Computed values

Formula, Space group, Case, Functional, Highest spin moment of any atom [Bohr magnetons], Energy relative to the unstrained structure [meV/atom], avg. in-plane stress (+ = tension) [GPa], expt.
Mn2P2S3Se3, #146, (0001) in-plane biaxial strain of +1%, rev-vdW-DF2, 4.158, 1.511, 1.191, "unstrained MnPS1.5Se1.5 (alloy, layered rhombohedral, MnPSe3 type, R-3): ordered moment = 4.37 μB (for Mn, 15 K, neutron magnetic PDF)"